DFT results

* SrMg2P2 (P-3m1), +0.8% uniaxial strain along [0001]: DFT-LDA atomic volume 22 A^3/atom
* Ag₂PdTi₃ (P4/mmm, No. 123): HSE D(E) averaged from about 0.2 eV below to about 0.2 eV above EF 0.553 states/eV per atom, spin polarization near EF -5.94 %, max. atomic spin moment ms 1.085 Bohr magnetons
* P₃SbSn₂Zn₂ (C2, No. 5): HSE atomic volume 25 A^3/atom
* Ag₃In₂ScSe₆ (C2/m, No. 12): PET-OMat-S (machine-learned potential) polycrystalline shear wave velocity 1.354 km s⁻¹, Debye temperature derived from elastic moduli 149.7 K
* Hf2ZrTiS4Se4 (P1): SCAN+rVV10 mh* (harmonic average over directions) 0.278 mₑ
* Na3BiS4 (I-43m): DFT-LDA theoretical band gap 0.8 eV
* AsAu₂Ca₂P (P3m1, No. 156): vdW-DF-cx atomic volume 21 A^3/atom
* La2GdPb9 (P-3m1): GGA-PBEsol atomic volume 29 A^3/atom
* lithium orthovanadate (Li₃VO₄) (P-43m, No. 215): r²SCAN E_form -2.6 eV/atom
* NaOsO3 (R-3c): PBEsol+SOC max. atomic spin moment ms 0.514 Bohr magnetons, largest single-atom μ_orb (magnitude) 0.020 Bohr magnetons [experiment: NaOsO3 (perovskite, Pnma): ordered moment 1 μB (for Os)]
* F₆NiSr (R-3m, No. 166), at a pressure of 16 GPa: r²SCAN (remark: without LO-TO splitting) maximum zone-center phonon frequency (no LO-TO splitting) 707 cm⁻¹
* calcium hexafluoroplumbate (CaPbF₆) (R-3, No. 148): GW (G0W0 from HSE06) theoretical lowest direct bandgap 8.145 eV
* AgBa₂LuO₄ (P4/mmm, No. 123): GGA-PBEsol elastic tensor component C13 32.04 GPa, elastic tensor component C33 215.0 GPa, elastic tensor component C44 2.86 GPa, Poisson's ratio (Hill) 0.372
* Ga₃InP₂Sb₂ (R3m, No. 160), +4.5% shear, axes [11-20] and [1-100]: SOGGA (remark: without LO-TO splitting) maximum zone-center phonon frequency (no LO-TO splitting) 352 cm⁻¹
* Ge₃Nb₂ (I4/mmm, No. 139): HSE (remark: without LO-TO splitting) maximum zone-center phonon frequency (no LO-TO splitting) 226 cm⁻¹
* ReSb₄V (Cm, No. 8): AM05 D(E) averaged from about 0.2 eV below to about 0.2 eV above EF 0.662 states/eV per atom
* Al₂As₅B₄P (Cm, No. 8): r2SCAN+rVV10 atomic volume 16 A^3/atom
* In2GaAlP3Sb (Cm), +2% biaxial strain in the (001) plane, other dimensions held: GGA-PBEsol (remark: without LO-TO splitting) maximum zone-center phonon frequency (no LO-TO splitting) 359 cm⁻¹
* magnesium oxide (MgO) (P6₃/m, No. 176): r²SCAN lowest optical phonon frequency at Γ (imaginary shown as negative) 136.2 cm⁻¹, directionally averaged lattice thermal conductivity κL at 300 K 39.31 W m-1 K-1, lattice thermal conductivity κ⊥ (normal to c) at 300 K 25.72 W m-1 K-1, lattice thermal conductivity parallel to c (300 K) 66.48 W m-1 K-1, directionally averaged lattice thermal conductivity at 300 K without isotope scattering 41.72 W m-1 K-1 [experiment: MgO (Fm-3m): thermal conductivity 37 W/(m K) (ceramic, 300 K); MgO (NaCl structure, Fm-3m): thermal conductivity 37 W/(m K); MgO (cubic, Fm-3m): thermal conductivity 36 W/(m K)]
* Zr2GaSb3 (P-4m2), +3.6% shear strain between [100] and [001]: HSE theoretical band gap 0.0 eV
* Ca2LaSe3 (Immm): r2SCAN+SOC atomic volume 27 A^3/atom
* SrPbSn2O6 (Imm2): SevenNet-0+D3(BJ) (machine-learned potential) (remark: without LO-TO splitting) maximum zone-center phonon frequency (no LO-TO splitting) 720 cm⁻¹
* Cd₂MgS₃ (P-3m1, No. 164), (0001) biaxial strain, ε = +4.5%: TASK theoretical band gap 2.1 eV
* wurtzite magnesium selenide: HSE (remark: doubtful: it includes the strain energy of another functional's geometry) energy per atom referenced to the NiAs-type structure -25.00 meV atom⁻¹
* AuTe₂Ti₆ (P-62m, No. 189): GGA-PBEsol VRH shear modulus G 51.02 GPa, polycrystalline Young's modulus (Hill) 135.5 GPa, elastic tensor component C11 212.0 GPa, elastic tensor component C12 112.7 GPa, elastic tensor component C13 92.38 GPa, elastic tensor component C33 174.0 GPa
* In₇P₄Sb₃ (R3m, No. 160): GGA-PBEsol elastic tensor component C44 21.77 GPa, Poisson's ratio (Hill) 0.294, Vickers hardness (empirical model) 3.828 GPa, longitudinal sound velocity vl (polycrystalline) 4.067 km s⁻¹, polycrystalline shear wave velocity 2.196 km s⁻¹, Debye temperature derived from elastic moduli 237.1 K
* Rh₃YZr₂ (P4/mmm, No. 123): PET-MAD-S 1.6 (machine-learned potential) atomic volume 19 A^3/atom
* 2H-molybdenum ditelluride, +0.75% axial strain in the [1-100] direction: PBEsol+DMFT largest screened d-shell local moment in the paramagnetic phase 0.000 Bohr magnetons, max. d-shell μ_inst 1.794 Bohr magnetons
* CdLa₃Zn (Cmcm, No. 63): WC D(E) averaged from about 0.4 eV below to about 0.4 eV above EF 1.165 states/eV per atom, ΔE_mix vs. I4/mmm La₃Zn₂ and I4/mmm La₃Cd₂ 18.50 meV atom⁻¹
* Ag3AuSe2 (R32), -2% uniaxial strain along [11-20]: r²SCAN theoretical lowest direct bandgap 0.620 eV [experiment: unstrained Ag3AuSe2 (I4132): band gap 0.9 eV (powder, diffuse reflectance)]
* tricalcium silicate (Ca₃SiO₅) (P-43m, No. 215): GGA-PBEsol (remark: without LO-TO splitting) maximum zone-center phonon frequency (no LO-TO splitting) 913 cm⁻¹
* Co3Si (P63/mmc), +3% biaxial strain in the (10-10) plane: PET-MAD-S 1.6 (machine-learned potential) energy relative to the unstrained structure 25.49 meV atom⁻¹, average in-plane stress (σxx + σyy)/2 (tensile > 0) 12.87 GPa